DFT results

Compound  Symmetry  System  Functional  Result  observed
titanium carbide Ti4C3  No. 166  -  mBEEF  near-Fermi-level density of states (DOS, window half-width ≈ 0.2 eV) 0.439 states/eV per atom  -
In7GaSe4S4  No. 156  +0.75% axial strain in the [0001] direction  r2SCAN+D3(BJ)  V/N 27.5 Å³ per atom  -
AgP2VS6  No. 13  -  rev-vdW-DF2  V/N 20.0 Å³ per atom  volume 20.47 Å³/atom (diffraction)
calcium mercury zinc silicide CaHgZnSi2  No. 119  -  SCAN  near-Fermi-level density of states (DOS, window half-width ≈ 0.2 eV) 0.164 states/eV per atom  -
Sr2TeSeV4O16  No. 12  +1.5% [100] uniaxial strain, lateral dimensions fixed  DFT-r2SCAN  computed band-gap energy 1.69 eV  -
phosphorus trifluoride (PF3)  No. 40  pressure: 4 GPa  HSE06+D3  computed band-gap energy 7.31 eV  -
Li6PO5Cl  No. 216  -  DFT-PBEsol  V/N 10.7 Å³ per atom  -
gadolinium yttrium phosphide GdYP2  No. 166  (0001) plane strained biaxially by -2.4%  DFT-PBEsol  cell parameter a 3.884 Å; c-axis length 19.87 Å; ρ_calc 5.911 g/cm3; mean nearest-neighbor separation 2.785 Å; shortest center-to-vertex distance in the P coordination polyhedron 2.782 Å; longest P–neighbour distance in the first coordination sphere 2.793 Å  -
Nb3Cu  Pm-3n  on the lattice of Nb3Au  rSCAN  computed band-gap energy 0.00 eV  -
scandium indium sulfide ScInS2  No. 194  (10-10) plane strained biaxially by -1%  r2SCAN+rVV10+SOC  average electron effective mass 0.40 mₑ  -
Ti  P6/mmm  -  DFT-r2SCAN  V/N 17.0 Å³ per atom  Ti (P63/mmc): volume 17.64 Å³/atom (diffraction)
BaTeBr6  No. 12  -  AM05  average electron effective mass 0.27 mₑ  -